First-principles data

r²SCAN run on Mo5C2 in C2/c, (001) surface finished: electron work function = 4.01 eV
r2SCAN+rVV10 run on TlAgTe in I4/m finished: atomic volume = 29.6 Å^3/atom [experiment: TlAgTe (Pnma): volume 27.63 Å³/atom (diffraction)]
r²SCAN run on Li2Mg6Al in C2/m finished: shear modulus of elasticity = 21 GPa, Young's modulus of elasticity = 53 GPa
DD-r2SCANH run on geikielite (MgTiO3) in R-3 finished: lowest direct band-to-band transition energy minus band gap in DD-r2SCANH = 0.02 eV